First-principles data

trigonal Sn3Ge3Se5Te (P3m1)
functional: r2SCAN
formation energy from the elements: -0.3 eV atom⁻¹

rhombohedral ordered SnTe0.25S1.75 (R3m)
functional: r2SCAN+rVV10
formation energy from the elements: -0.2 eV atom⁻¹

tetragonal carbon diselenide (P4_2/mnm)
functional: r2SCAN+D3(BJ)
formation energy from the elements: 0.7 eV atom⁻¹

URh2Ge2 (I4/mmm)
functional: OFR2
remark: doubtful: it includes the strain energy of another functional's geometry
formation energy from the elements: -0.6 eV atom⁻¹

monoclinic SnHg3Se2Br6 (C2/m)
functional: LDA
remark: doubtful: it includes the strain energy of another functional's geometry
formation energy from the elements: -0.7 eV atom⁻¹

tetragonal Cu5AgW2Ti2 (P4mm)
functional: PBEsol
formation energy from the elements: 0.1 eV atom⁻¹

trigonal NiPt2Zr3Ge3 (P3m1)
functional: PET-OMat-S+D3(BJ) (machine-learned potential)
formation energy from the elements: -0.9 eV atom⁻¹

trigonal ordered Hg0.25Cd0.75S0.75Te0.25 (P3m1)
functional: LDA
remark: doubtful: it includes the strain energy of another functional's geometry
formation energy from the elements: -0.4 eV atom⁻¹

trigonal NiPt2 (P-3m1)
functional: PET-OMat-S (machine-learned potential)
formation energy from the elements: -0.1 eV atom⁻¹

Cu2GeSe3 (Cmc21)
functional: revTPSS
remark: doubtful: it includes the strain energy of another functional's geometry
formation energy from the elements: -0.1 eV atom⁻¹
measured: Cu2GeSe3 (Cc): formation enthalpy = -0.3 eV per atom (at 298 K, by electromotive force measurements)

tetragonal HfZr4C4 (I4/m)
functional: PBEsol
formation energy from the elements: -0.9 eV atom⁻¹

tetragonal Rh4MoAl5 (P4/mmm)
functional: LDA
remark: doubtful
formation energy from the elements: -0.9 eV atom⁻¹

hexagonal Nb3HfSi2Sn2 (P-6m2)
functional: HSE06
formation energy from the elements: -0.3 eV atom⁻¹

Y3ZnGa2 (I4/mmm), I4/mmm order with 67% unlike pairs
functional: PET-MAD-S 1.6 (machine-learned potential)
formation energy from the elements: -0.6 eV atom⁻¹

Fe2CoB2 (Immm)
functional: SevenNet-0 (machine-learned potential)
formation energy from the elements: -0.3 eV atom⁻¹

monoclinic TaAg2PO6 (C2/m)
functional: PBEsol
formation energy from the elements: -1.8 eV atom⁻¹